Cd2GeAs4 (Pnma): calculated and measured properties

Volume
- calculated, DFT-r2SCAN: 24.77 Å³/atom
- calculated, r2SCAN+rVV10: 24.3 Å³/atom
- lab: 24.12 Å³/atom (diffraction)